According to PBEsol, BaPrAlO4 (Fmm2) has a lattice constant a of 5.370 Å, a lattice constant b of 5.370 Å, a lattice constant c of 12.63 Å, a density of 6.731 g/cm³ and a mean distance to the nearest neighbour of 2.106 Å.
At the PBEsol level, WZn6 (Fm-3m) shows a lattice constant a of 7.590 Å, a density of 8.753 g/cm³ and a mean distance to the nearest neighbour of 2.683 Å.
At the PBEsol level, TiCo2Al2 (R3m) (uniaxial strain ∥ [0001]: -3%) shows a lattice constant a of 2.773 Å, a lattice constant c of 29.08 Å, a density of 5.652 g/cm³, a mean distance to the nearest neighbour of 2.428 Å, a shortest distance from Co to its first shell of neighbours of 2.424 Å and a longest distance from Co to its first shell of neighbours of 2.773 Å.
According to r2SCAN, Hf5Pd (Cmmm) (uniaxial strain ∥ [100]: +1%) has a lattice constant a of 4.952 Å, a lattice constant b of 15.15 Å, a lattice constant c of 3.313 Å, a density of 13.35 g/cm³, a mean distance to the nearest neighbour of 2.894 Å and a shortest distance from Pd to its first shell of neighbours of 2.780 Å.
According to r2SCAN, La2YBiTe2 (Imm2) has a lattice constant a of 4.542 Å, a lattice constant b of 6.467 Å, a lattice constant c of 13.68 Å, a density of 6.870 g/cm³, a mean distance to the nearest neighbour of 3.184 Å and a shortest distance from Te to its first shell of neighbours of 3.140 Å.
According to r2SCAN, TiNbSi4 (F222) (uniaxial strain ∥ [010]: -3.6%) has a lattice constant a of 4.808 Å, a lattice constant b of 8.020 Å, a lattice constant c of 8.625 Å, a density of 5.055 g/cm³, a mean distance to the nearest neighbour of 2.535 Å and a shortest distance from Nb to its first shell of neighbours of 2.581 Å.
According to r2SCAN+D3(BJ), CH3Cl3Sn (Pnma) has a lattice constant a of 6.341 Å, a lattice constant b of 9.591 Å, a lattice constant c of 10.26 Å, a density of 2.556 g/cm³, a mean distance to the nearest neighbour of 1.685 Å and a shortest distance from C to its first shell of neighbours of 1.085 Å. Experimentally, CH3Cl3Sn (Pnma) has a = 6.411, b = 9.564, c = 10.637 Å (293 K, diffraction, on the paper's own axes).
According to r2SCAN, Ba2NiAg3Si2 (P3m1) (at 2 GPa) has a lattice constant a of 4.361 Å, a lattice constant c of 11.21 Å, a density of 6.413 g/cm³, a mean distance to the nearest neighbour of 2.706 Å, a shortest distance from Ag to its first shell of neighbours of 2.577 Å and a longest distance from Ag to its first shell of neighbours of 2.765 Å.
At the HSE06 level, Ba2MgN6C6O6 (R-3) shows a lattice constant a of 6.976 Å, a lattice constant c of 17.22 Å, a density of 3.783 g/cm³ and a mean distance to the nearest neighbour of 1.490 Å. In the lab, it shows a = 6.979, c = 16.976 Å (153 K, diffraction).
At the r2SCAN+D3(BJ) level, C10H12N2 (P21/c) (at 2 GPa) shows a lattice constant a of 4.818 Å, a lattice constant b of 6.886 Å, a lattice constant c of 10.96 Å, a density of 1.470 g/cm³, a mean distance to the nearest neighbour of 1.093 Å and a shortest distance from H to its first shell of neighbours of 1.014 Å.
According to r2SCAN, PdCoO2 delafossite (uniaxial strain ∥ [0001]: +2%) has a lattice constant a of 2.810 Å, a lattice constant c of 18.11 Å, a density of 7.937 g/cm³, a mean distance to the nearest neighbour of 1.932 Å, a shortest distance from Pd to its first shell of neighbours of 2.034 Å and a longest distance from Pd to its first shell of neighbours of 2.034 Å. Measurements on unstrained PdCoO2 (3R delafossite, R-3m) find a = 2.83, c = 17.73 Å (300 K).
According to PBEsol, CoNi5 (C2/m) ((001) plane strained biaxially by +2%) has a lattice constant a of 4.325 Å, a lattice constant b of 7.486 Å, a lattice constant c of 4.208 Å, a density of 9.149 g/cm³, a mean distance to the nearest neighbour of 2.443 Å and a shortest distance from Ni to its first shell of neighbours of 2.442 Å.
At the r2SCAN level, MgRh4ZnGa2 (P4/mmm) (ordered P4/mmm structure with 33% unlike-atom pairs) shows a lattice constant a of 4.251 Å, a lattice constant c of 6.058 Å, a density of 9.718 g/cm³ and a mean distance to the nearest neighbour of 2.592 Å.
At the r2SCAN level, Cr3Pd7 (C2/m) (ferromagnetically ordered) shows a lattice constant a of 14.07 Å, a lattice constant b of 3.967 Å, a lattice constant c of 5.492 Å, a density of 10.06 g/cm³, a mean distance to the nearest neighbour of 2.672 Å and a β of the conventional cell of 104.1 °.
According to r2SCAN, NaLaTi2O6 (P4/mmm) (at 7.5 GPa) has a lattice constant a of 3.819 Å, a lattice constant c of 7.741 Å, a density of 5.201 g/cm³, a mean distance to the nearest neighbour of 2.059 Å, a shortest distance from Na to its first shell of neighbours of 2.700 Å and a longest distance from Na to its first shell of neighbours of 2.805 Å.
At the PBEsol level, La2YLuO6 (Pm) shows a lattice constant a of 5.828 Å, a lattice constant b of 3.745 Å, a lattice constant c of 6.589 Å, a density of 7.364 g/cm³, a mean distance to the nearest neighbour of 2.256 Å and a β of the conventional cell of 90.64 °.
At the r2SCAN level, Zr2Si (I4/mcm) (uniaxial strain ∥ [110]: -2.4%) shows a lattice constant a of 6.572 Å, a lattice constant c of 5.325 Å, a density of 6.084 g/cm³, a mean distance to the nearest neighbour of 2.763 Å, a shortest distance from Zr to its first shell of neighbours of 2.791 Å and a longest distance from Zr to its first shell of neighbours of 3.551 Å. In experiments on unstrained Zr2Si (tetragonal, I4/mcm), a = 6.609 Å and the density is 5.99 g/cm³ (theoretical density).
According to r2SCAN, NbAl6 (C2/m) (-1.6% uniaxial strain along [001]) has a lattice constant a of 9.586 Å, a lattice constant b of 2.850 Å, a lattice constant c of 8.421 Å, a density of 3.729 g/cm³, a mean distance to the nearest neighbour of 2.762 Å and a shortest distance from Nb to its first shell of neighbours of 2.780 Å.
According to r2SCAN, AuAl (P21/m) (+1% uniaxial strain along [001]) has a lattice constant a of 6.363 Å, a lattice constant b of 3.316 Å, a lattice constant c of 6.504 Å, a density of 10.86 g/cm³, a mean distance to the nearest neighbour of 2.601 Å and a shortest distance from Au to its first shell of neighbours of 2.590 Å. In experiments on unstrained AuAl (distorted MnP (B31) type, P21/m), the density is 11 g/cm³ (X-ray density, Guinier X-ray diffraction).
According to r2SCAN, LuGaB2O6 (R-3) ((0001) plane strained biaxially by +3%) has a lattice constant a of 4.881 Å, a lattice constant c of 14.85 Å, a density of 5.890 g/cm³, a mean distance to the nearest neighbour of 1.543 Å, a shortest distance from O to its first shell of neighbours of 1.391 Å and a longest distance from O to its first shell of neighbours of 1.391 Å.
At the r2SCAN+D3(BJ) level, C5H9NO3S (P1) (at 4.5 GPa) shows a lattice constant a of 4.704 Å, a lattice constant b of 5.360 Å, a lattice constant c of 6.080 Å, a density of 1.865 g/cm³, a mean distance to the nearest neighbour of 1.136 Å and a longest distance from O to its first shell of neighbours of 1.254 Å. In experiments on C5H9NO3S (P1), a = 5.09, b = 5.884, c = 6.521 Å (295 K, X-ray diffraction, on the paper's own axes).
According to PBEsol, CaIrFeGe2 (I-4m2) has a lattice constant a of 4.062 Å, a lattice constant c of 10.26 Å, a density of 8.502 g/cm³ and a mean distance to the nearest neighbour of 2.545 Å.
According to HSE06, MgHg2Zn3Se6 (Pmm2) (at 2 GPa) has a lattice constant a of 4.113 Å, a lattice constant b of 4.118 Å, a lattice constant c of 17.59 Å, a density of 6.105 g/cm³, a mean distance to the nearest neighbour of 2.499 Å and a mean distance from the Se site to its 4 nearest neighbours of 2.529 Å.
At the r2SCAN level, MgNb2S4 (Imm2) (at 4 GPa) shows a lattice constant a of 3.325 Å, a lattice constant b of 13.14 Å, a lattice constant c of 5.698 Å, a density of 4.514 g/cm³, a mean distance to the nearest neighbour of 2.471 Å and a mean distance from the Nb site to its 6 nearest neighbours of 2.478 Å.